First-principles data

At the HSE06@PBE level, a free-standing 2D crystal of γ-GaSe (3 layers) shows an electron affinity of 3.55 eV. In the lab, GaSe (phase not stated) shows an electron affinity of 3.35 eV.

At the PBE0@PBE level, a (110) film of InSb (about 11 Å thick) shows an electron affinity of 3.39 eV.

According to PBE, Cu4OSe(110) in P-43m (6.6 Å film) has an electron affinity of 4.52 eV.

According to PBE, Zn2MgTe3(11-20) in P3m1 (6.5 Å film) has an electron affinity of 3.53 eV.

At the HSE06@PBE level, a free-standing 2D crystal of alpha-GeSe (1 layer) shows an electron affinity of 3.17 eV. Measurements on GeSe (Pnma) find an electron affinity of 4.27 eV (ionisation energy less the band gap).

According to r2SCAN, a free-standing 2D crystal of tungstenite (WS2) in P63/mmc (3 layers) has an electron affinity of 3.98 eV. When WS2 (R3m) is measured, the electron affinity is 3.62 eV (film, 1 layer, inverse photoemission with UPS).

According to HSE06@PBE, the (001) surface of rock-salt AgBr in Fm-3m (11.7 Å film) has an electron affinity of 4.30 eV. As measured, AgBr (Fm-3m) has an electron affinity of 3.5 eV.

At the PBEsol level, wolframite-type TaScO4(001) (5.2 Å film) shows an electron affinity of 3.76 eV.

At the RPBE level, the (11-20) surface of GaAlNP in P3m1 (10.6 Å film) shows an electron affinity of 4.31 eV.

According to PBEsol, beta-Li3Sb(110) (11.5 Å film) has an electron affinity of 3.13 eV. In the lab, Li3Sb (hexagonal, P63/mmc) shows an electron affinity of 2.9 eV (n-type photocathode).

At the HSE06@PBE level, a sheet of 1T-HfS2 in P-3m1 (5 layers) shows an electron affinity of 4.86 eV.

At the r2SCAN level, ZnHg2TeS2(100) in Imm2 (8.6 Å film) shows an electron affinity of 4.27 eV.

According to PBE+D3, the (11-20) surface of Mg2AsCl in R3m (4.4 Å film) has an electron affinity of 3.63 eV.

According to PBE, VNa3O4(100) in I-42m (12.5 Å film) has an electron affinity of 3.02 eV.

According to vdW-DF-C09, a sheet of GaS in R-3m (2 layers) has an electron affinity of 3.68 eV.

At the optB88-vdW level, a free-standing 2D crystal of SbBr3 in C2/m (1 layer) shows an electron affinity of 4.35 eV.

According to HSE06@PBE, CdGeP2 chalcopyrite(110) (4.0 Å film) has an electron affinity of 4.13 eV. In experiments on CdGeP2 (chalcopyrite, I-42d), the electron affinity is 3.98 eV.

According to HSE06@PBE, wurtzite GaP(11-20) in P63mc (3.8 Å film) has an electron affinity of 3.55 eV. When GaP (F-43m) is measured, the electron affinity is 3.61 eV.

At the TPSS level, α-CsCl(110) (11.5 Å film) shows an electron affinity of 0.77 eV.

According to HSE06, wolframite WNiO4(001) (4.9 Å film) has an electron affinity of 4.46 eV.

According to HSE06@PBE, orthorhombic ZnAs(010) (7.3 Å film) has an electron affinity of 3.66 eV.

At the rSCAN level, t-HfO2(100) (3.6 Å film) shows an electron affinity of 2.05 eV. Experimentally, HfO2 (phase not stated) has an electron affinity of 2.5 eV.

According to PBEsol+D3(BJ), a sheet of MgGeBr6 in R3 (1 layer) has an electron affinity of 5.44 eV.

According to revPBE, CdSb(001) in Pbca (8.5 Å film) has an electron affinity of 3.63 eV.

According to PBEsol, the (010) surface of In4AlAs2Sb3 in Cm (4.5 Å film) has an electron affinity of 3.71 eV.

At the revPBE+D3 level, the (110) surface of zinc-blende GaAs in F-43m (8.2 Å film) shows an electron affinity of 3.59 eV. In the lab, it shows an electron affinity of 4.07 eV (single crystal, (110) face, photoelectric threshold minus gap).

According to HSEsol, a sheet of W2S3Se in Pmc21 (2 layers) (remark: doubtful) has an electron affinity of 4.24 eV.

According to LDA, B2NP(11-20) in R3m (8.7 Å film) has an electron affinity of 4.90 eV.

At the LDA level, Ge2STe(010) in Cm (10.0 Å film) shows an electron affinity of 4.23 eV.

At the r2SCAN0 level, Bi2MgO6(100) in P42/mnm (4.9 Å film) shows an electron affinity of 6.48 eV.

According to rev-vdW-DF2, a free-standing 2D crystal of orthorhombic GeS in Pnma (2 layers) has an electron affinity of 3.71 eV. Experimentally, GeS (Pnma) has an electron affinity of 4.11 eV (photoemission ionisation energy minus band gap).

At the AM05 level, LaLi3CSe(11-20) in P3m1 (4.0 Å film) shows an electron affinity of 1.80 eV.